First-principles data

VZn3 (Pm-3m), -1.5% biaxial strain in the (001) plane by DFT (LDA) -> volume 12.7 Å³ per atom; vs measured: unstrained VZn3 (Pm-3m): volume = 14.24 Å³/atom (diffraction)
CrGa4 (C2/m), -2% biaxial strain in the (001) plane by PET-OMat-S (machine-learned potential) (remark: doubtful: it relaxed to a cell whose proportions differ from the given one's by over 8%) -> volume 15.0 Å³ per atom